revPBE gives GePd2Si (P21/m) a calculated band gap of 0.00 eV.

PBEsol predicts that Co2NiAgAl4 (Pmmm) (-1.5% uniaxial strain along [100], other dimensions held) has a calculated band gap of 0.00 eV.

r2SCAN predicts that Al3O6Sc (Cm) (at the lattice parameters of ScGa3O6) has a mean distance to the nearest neighbour of 1.815 Å and a mean distance from the Al site to its first shell of neighbours of 1.866 Å.

SevenNet-l3i5 (machine-learned potential) gives CdF6Li2Zn (R3) a bulk modulus of 53 GPa.

PBE predicts that HfO6RuSr2 (P4/mbm) (remark: doubtful: it includes the strain energy of another functional's geometry) has an energy relative to the I4/m order of 17.44 meV/atom.

LDA gives 3C-CGe (+1% isotropic strain within the (001) plane) a calculated band gap of 1.41 eV.

r2SCAN predicts that As3KMnO9 (P-6c2) has a net moment of 0.00 μB/atom.

PBE gives FeO6Pb2Ta (Fm-3m) (remark: not the ground state) a volume of 13.2 Å³/atom.

PET-OMat-S+D3(BJ) (machine-learned potential) predicts that 2H-S2Sn (P-3m1) (-2.4% isotropic strain within the (0001) plane) has an energy relative to the unstrained cell of 13.76 meV/atom and a mean in-plane stress, positive in tension of -3.948 GPa.

Experimentally, Hf0.5Zr0.5O2 (alloy, mixed orthorhombic/tetragonal) has a static permittivity of 61 (298 K, 10 nm ALD film, oxygen-deficient (0.1 s ozone dose), 1 kHz, zero bias, small-signal capacitance). PBEsol gives HfO4Zr (P-4m2) (+1.6% isotropic strain within the (110) plane) (remark: doubtful) a static permittivity of 100.6.

PBEsol gives c-Na3PS4 (+1.5% [111] uniaxial strain) a static permittivity of 10.7.

LDA (VWN) predicts that MgO2Zn (R-3m) has a mean electron mass of 0.27 m_e.

PBEsol predicts that Pd2Si4TaTi (Pm) (at 10 GPa) has a density of states within about 0.2 eV of the Fermi level of 0.414 states/eV per atom.

PET-OMAD-S (machine-learned potential) gives PtSi (P63/mmc) an elastic Debye temperature of 292.0 K.

Experiment gives unstrained Y3TaO7 (C2221) a volume of 13.17 Å³/atom (diffraction). PBEsol predicts that Y3TaO7 (C2221) (-1% uniaxial strain along [010]) has a volume of 13.0 Å³/atom.

WC gives Au2Lu (I4/mmm) a density of states within about 0.2 eV of the Fermi level of 0.329 states/eV per atom.

AM05 predicts that Co3InN (Pm-3m) has a net moment of 0.50 μB/atom.

PET-OMat-S+D3(BJ) (machine-learned potential) predicts that K3Sb (Fm-3m) (at 2 GPa) has a lowest optical phonon at the zone centre (negative if imaginary) of 86.51 cm⁻¹.

In experiments on BiO4Ta (Pnna), the volume is 13.72 Å³/atom (diffraction). PBE predicts that BiO4Ta (Cmmm) (optimized from a Cmmm geometry) has a volume of 14.5 Å³/atom.

PBE gives cubic perovskite O3PbSn an energy of formation of -1.39 eV/atom.

PBE+SOC gives CdHgSeTe (P3m1) ((0001)-plane biaxial strain: -3%, cell clamped out of plane) an energy relative to the unstrained cell of 17.49 meV/atom and a mean in-plane stress, positive in tension of -2.994 GPa.

PBEsol predicts that MgScCH (P4/mmm) has a calculated band gap of 0.00 eV.

LDA predicts that BNPRu (P-6m2) (remark: doubtful: it relaxed to a cell whose proportions differ from the given one's by over 8%) has a volume of 12.4 Å³/atom.

PBE+D3(BJ) predicts that SSe5Sn4Te2 (P3m1) (+2% isotropic strain within the (0001) plane) has a lattice constant a of 3.939 Å, a lattice constant c of 23.89 Å, a density of 5.984 g/cm³, a mean distance to the nearest neighbour of 2.777 Å, a shortest distance from Te to its first shell of neighbours of 2.928 Å and a longest distance from Te to its first shell of neighbours of 2.940 Å.

PBE predicts that AsBeLi (P4/nmm) has a shear modulus (Hill average) of 34.11 GPa, a Young's modulus (Hill average) of 84.68 GPa, an elastic constant C11 of 152.1 GPa, an elastic constant C12 of 6.46 GPa and an elastic constant C13 of 21.44 GPa.

r2SCAN gives Ge2O8SiSn (C2/m) an energy of formation of -2.08 eV/atom.

r2SCAN predicts that C2FV3 (P-4m2) has a net moment of 0.52 μB/atom.

PBE predicts that NaNbS2 (P63/mmc) ((0001)-plane biaxial strain: -2.25%, cell clamped out of plane) has an energy relative to the unstrained cell of 13.61 meV/atom and a mean in-plane stress, positive in tension of -5.332 GPa.

PET-OMat-S (machine-learned potential) gives Li2CuI3 (P-3m1) an energy of formation of -0.86 eV/atom.

PET-MAD-S 1.6 (machine-learned potential) predicts that ClK4P (P-6m2) has a bulk modulus of 16 GPa.

MACE-MPA-0 (machine-learned potential) gives AlGa2N3 (P-3m1) a shear modulus (Hill average) of 126.8 GPa, a Young's modulus (Hill average) of 318.2 GPa, an elastic constant C11 of 432.0 GPa, an elastic constant C12 of 127.8 GPa, an elastic constant C13 of 85.83 GPa and an elastic constant C33 of 485.1 GPa.

PBEsol gives O7Sc2SiTi (Cm) (-0.5% [100] uniaxial strain) a lattice constant a of 6.370 Å, a lattice constant b of 8.690 Å, a lattice constant c of 4.959 Å, a density of 3.433 g/cm³, a mean distance to the nearest neighbour of 1.777 Å and a shortest distance from Si to its first shell of neighbours of 1.628 Å.